[rigid-ion Morse (force field)] Al2GeSiO7 [Cm], -1.5% biaxial strain in the (001) plane: volume = 10 Å^3/atom
[DFT-PBEsol] cubic titanium [Fm-3m]: electronic density of states near the Fermi level (within about 0.2 eV) = 1.647 states/eV per atom, average vF = 3.575 10⁵ m/s, arithmetic mean of the Voigt and Reuss shear moduli = 37.25 GPa, Young's modulus E in the Hill approximation = 100.8 GPa, elastic stiffness c11 = 140.1 GPa, elastic stiffness c12 = 101.6 GPa; vs experiment: Ti (P63/mmc): shear modulus 44.8 GPa (polycrystal, annealed); Ti (α (hcp), P63/mmc): Young's modulus 107 GPa (298 K)
[DFT (LDA)] trigonal BaMg2Bi2 [P-3m1], +2.4% strain along [0001], no Poisson relaxation (remark: without LO-TO splitting): maximum zone-center phonon frequency (no LO-TO splitting) = 221 cm⁻¹
[DFT-r2SCAN] hexagonal chromium phosphide [P6_3/mmc], starting from the NiAs-type structure: volume = 12 Å^3/atom; vs experiment: CrP (Pnma): volume 12.47 Å³/atom (diffraction)
[DFT-r2SCAN] monoclinic Au2Zr2MnF14 [C2/m]: largest on-site spin moment = 4.600 μ_B
[revPBE] monoclinic Ta6CAsN4 [Pm], uniaxial strain ∥ [100]: +3%: electronic density of states near the Fermi level (within about 0.4 eV) = 0.208 states/eV per atom
[DFT-PBEsol] monoclinic ordered PdTe0.5Se0.5S [Pc], uniaxial strain ∥ [001]: +2.4% (remark: doubtful: it relaxed to a cell whose proportions differ from the given one's by over 8%): volume = 21 Å^3/atom
[DFT-PBE] hexagonal NaLiO [P6_3/mmc]: directionally averaged hole effective mass (harmonic mean) = 1.446 m0
[PET-OMat-S (machine-learned potential)] monoclinic Zr2GaSi3 [C2/m]: volume = 17 Å^3/atom
[DFT-PBE] MnFe3 [C2/m]: electronic density of states near the Fermi level (within about 0.4 eV) = 1.157 states/eV per atom, largest on-site spin moment = 1.863 μ_B
[HSE06@PBE] monoclinic Cd4HfSnO8 [P2/m]: calculated band gap Eg = 2.2 eV
[DFT-HSE06] trigonal ordered Sn0.75Si0.25S2 [P-3m1]: calculated band gap Eg = 1.8 eV